| Compound | Symmetry | System | measured | Theory | Remark | Result |
|---|---|---|---|---|---|---|
| titanium indium nitride (Ti2InN3) | No. 164 | (10-10)-oriented surface, 5.3 Å film | - | DFT-PBEsol | - | surface energy 1.66 J/m² |
| hexagonal molybdenum phosphide(11-20) surface | - | 6.4 Å film | - | DFT-PBEsol | - | WF 4.61 eV |
| tetragonal barium titanate | No. 99 | neutral Ba vacancy, 40-atom cell | - | DFT-PBEsol | doubtful: the moment doesn't fit the electron count, so bands are partly filled on this k-mesh | M_tot per cell 1.748 Bohr magnetons; maximum spin magnetic moment on a single atom 0.086 Bohr magnetons |
| GeSiN2O | Cm | - | - | DFT (LDA) | - | lattice constant a 5.608 Å; lattice parameter b 9.059 Å; c-axis length 4.967 Å |
| Al3Co | Pm-3m | - | - | DFT-PBEsol | - | polycrystalline longitudinal elastic wave velocity vl 7.200 km/s; shear sound speed (polycrystalline) 3.925 km/s; elastic Debye temperature θD 550.2 K |
| LuF3 | P-3m1 | Ca substituting for Lu, under +1.2% of biaxial strain in the (0001) plane, 1 in 9 | - | DFT-PBE | doubtful | calculated widest gap in the density of states around EF 7.418 eV |
| tantalum niobium nitride (TaNb2N3) | No. 38 | - | - | MS2 | - | DOS within ~0.4 eV of EF 0.084 states/eV per atom |
| Ti3Co3SiGe2 | P-6 | - | - | MACE-MPA-0 (machine-learned potential) | - | B0 181 GPa |
| magnesium cadmium mercury fluoride (Mg6CdHgF16) | No. 12 | - | - | SevenNet-l3i5 (machine-learned potential) | - | shear sound speed (polycrystalline) 2.906 km/s; elastic Debye temperature θD 415.6 K |
| As2GaIn2Sb | No. 156 | neutral In-on-As antisite defect (site 3 of 4), 48-atom cell | - | BLYP | doubtful: the moment doesn't fit the electron count, so bands are partly filled on this k-mesh | M_tot per cell 1.063 Bohr magnetons; maximum spin magnetic moment on a single atom 0.108 Bohr magnetons |
| AgBi2BrS3 | No. 11 | - | - | SevenNet-l3i5 (machine-learned potential) | - | formation energy from the elements -0.38 eV per atom |
| face-centered cubic cesium(110) surface | - | 8.1 Å film | Cs (bcc, Im-3m): work function 2.18 eV (single crystal, (110) face) | PBE+D3(BJ) | - | WF 2.04 eV |
| titanium vanadium manganese boride (TiVMn2B2) | No. 42 | - | - | SevenNet-l3i5 (machine-learned potential) | - | mean atomic volume 9.9 Å³/atom |
| HfTiO4 | P2/c | (001) surface, 10.2 Å film | - | DFT-r2SCAN | - | calculated direct band gap 2.608 eV |
| Bi2O2Se (bismuth oxyselenide) | No. 139 | (101)-oriented surface, 11.1 Å film | Bi2O2Se (I4/mmm): ionisation energy 5.1 eV (n-type, valence band level) | DFT (LDA) | - | E_vac − E_VBM 4.84 eV |
| palmierite-type O8P2Sr3 | - | neutral Sr vacancy (6-fold site), 52-atom cell, from the pure elements | - | DFT-r2SCAN | - | defect formation enthalpy ΔHf 11.48 eV |
| Ge2Hf3Si2Ti | No. 69 | - | - | PET-OMat-S (machine-learned potential) | - | mean atomic volume 17.7 Å³/atom |
| titanium tin platinum selenide (TiSnPtSe6) | No. 8 | 2D slab, 3 layers | - | DFT-r2SCAN | - | calculated direct band gap 0.737 eV |
| Ta2N | I41/amd | (110) surface, 4.6 Å film | - | optB86b-vdW | doubtful: it includes the strain energy of another functional's geometry | surface energy 3.32 J/m² |
| MoSeTe | P63mc | neutral Se interstitial, 24-atom cell, from the pure elements | - | PBE+D2 | doubtful: it includes the strain energy of another functional's geometry | defect formation enthalpy ΔHf 3.28 eV |
| Co-Pt compound Co5Pt | No. 10 | - | - | MEAM (force field) | - | Hill shear modulus 77.92 GPa; Young's modulus (Voigt–Reuss–Hill average) 208.2 GPa; Poisson's ratio (Voigt–Reuss–Hill average) 0.336; polycrystalline longitudinal elastic wave velocity vl 5.308 km/s; shear sound speed (polycrystalline) 2.639 km/s; elastic Debye temperature θD 383.9 K |
| BaMgSi | P4/nmm | - | volume 27.88 Å³/atom (diffraction) | PET-OMAD-S (machine-learned potential) | - | mean atomic volume 27.3 Å³/atom |
| wurtzite ZnSe | P63mc | As substituting for Se, under +2% of biaxial strain in the (0001) plane, 1 in 18 | - | DFT-PBE | doubtful | M_tot per cell 0.234 Bohr magnetons; maximum spin magnetic moment on a single atom 0.033 Bohr magnetons |
| Co-Cu compound CoCu | No. 164 | (10-10)-oriented surface, 6.5 Å film | - | DFT-PBE | - | surface energy 1.84 J/m² |
| FeMnSSe | No. 25 | 2D slab, 1 layer | - | vdW-DF-cx | doubtful | WF 4.37 eV |
| tungsten ruthenium nitride (WRuN) | No. 129 | (100)-oriented surface, 7.0 Å film | - | DFT-r2SCAN | - | WF 4.58 eV |
| NiSeTe(11-20) surface | No. 156 | 9.2 Å film | - | DFT-PBEsol | - | mean nearest-neighbor separation 2.364 Å; z_max − z_min of the slab's atomic positions 7.566 Å; minimum distance between any two atoms 2.283 Å |
| spinel Ge2N4Si | - | - | - | HSE06@PBE | - | calculated energy gap 2.80 eV |
| hafnium molybdenum nitride (HfMoN2) | No. 187 | (11-20)-oriented surface, 7.5 Å film | - | DFT-PBE | - | DOS within ~0.2 eV of EF 0.691 states/eV per atom |
| ordered PbS0.5Se0.5 | No. 166 | - | PbS0.5Se0.5 (alloy, Fm-3m): band gap 0.33 eV (300 K) | HSE03 | - | calculated widest gap in the density of states around EF 0.879 eV; calculated occupied-unoccupied gap 0.879 eV |
| AsGaInN(11-20) surface | No. 160 | 5.6 Å film | - | PBE+D3(BJ) | - | E_vac − E_VBM 4.69 eV |
| rock-salt silver chloride(001) surface | - | 14.0 Å film | AgCl (Fm-3m): ionisation energy 6 eV (photoemission threshold) | DFT-PBE | - | E_vac − E_VBM 5.51 eV |